{"compound": "Sc3RhC4", "space_group": "Immm", "system": "(100) surface plane", "method": "r2SCAN", "work function [eV]": 3.79}
{"compound": "Mn2Ir2Al", "space_group": "I4/mmm", "system": "(001) surface plane", "method": "r2SCAN", "work function [eV]": 3.08}
{"compound": "TiNb4Te2S6", "space_group": "P-1", "system": "(01-2) surface plane", "method": "r2SCAN", "work function [eV]": 5.11}
{"compound": "WIr", "space_group": "Pnma", "system": "(100) surface", "method": "r2SCAN", "work function [eV]": 4.74}
{"compound": "Nb2W6Mn", "space_group": "P-3m1", "system": "(11-20) surface", "method": "r2SCAN", "work function [eV]": 4.74}
{"compound": "FeThN2", "space_group": "P4/mmm", "system": "(112) surface plane", "method": "r2SCAN", "work function [eV]": 3.13}
{"compound": "CsTi3Bi3", "space_group": "Immm", "system": "(031) surface plane", "method": "r2SCAN", "work function [eV]": 3.54}
{"compound": "LuCo4Ge2", "space_group": "P42/mnm", "system": "(201) surface plane", "method": "r2SCAN", "work function [eV]": 4.30}
{"compound": "B2 NiAl", "system": "(221) surface plane, spin-paired calculation", "method": "r2SCAN", "work function [eV]": 4.61, "measured": "NiAl (CsCl structure (B2), Pm-3m): work function = 4.81 eV ((110) face, photoemission low-energy cutoff)"}
{"compound": "FeNiSi", "space_group": "Pnma", "system": "(100) surface", "method": "r2SCAN", "work function [eV]": 4.16}
{"compound": "Mn2HgSn", "space_group": "C2/m", "system": "(100) surface plane", "method": "r2SCAN+rVV10", "work function [eV]": 4.20}
{"compound": "NbMoMnB2", "space_group": "P4/mbm", "system": "(100) surface", "method": "r2SCAN", "work function [eV]": 4.10}
{"compound": "Th2Se3", "space_group": "Pnma", "system": "(101) surface", "method": "r2SCAN", "work function [eV]": 3.86}
{"compound": "FeIr3", "space_group": "I4/mmm", "system": "(112) surface plane", "method": "r2SCAN", "work function [eV]": 5.23}
{"compound": "Ir3B", "space_group": "R-3c", "system": "(11-23) surface plane", "method": "r2SCAN", "work function [eV]": 5.46}
{"compound": "Pd5Se", "space_group": "C2/m", "system": "(21-1) surface plane", "method": "r2SCAN", "work function [eV]": 5.02}
{"compound": "ZrMn4Si2", "space_group": "P42/mnm", "system": "(310) surface plane", "method": "r2SCAN", "work function [eV]": 4.31}
{"compound": "Hf10MnSb5", "space_group": "I422", "system": "(110) surface plane", "method": "r2SCAN", "work function [eV]": 3.96}
{"compound": "ZnSn2Sb2", "space_group": "C2/m", "system": "(111) surface plane", "method": "r2SCAN+rVV10", "work function [eV]": 4.73}
{"compound": "LaSbS", "space_group": "P4/nmm", "system": "(110) surface plane", "method": "r2SCAN+rVV10", "work function [eV]": 3.90}
{"compound": "Ga2Ge2Te", "space_group": "I41/amd", "system": "(001) surface plane", "method": "r2SCAN", "work function [eV]": 4.65}
{"compound": "Co3Ni", "space_group": "I4/mmm", "system": "(111) surface plane", "method": "r2SCAN", "work function [eV]": 4.62}
{"compound": "CoNbTe2", "space_group": "P21/c", "system": "(100) surface plane", "method": "r2SCAN+rVV10", "work function [eV]": 4.50}
{"compound": "Pt2Al3Si", "space_group": "Pn-3m", "system": "(111) surface plane", "method": "r2SCAN", "work function [eV]": 4.51}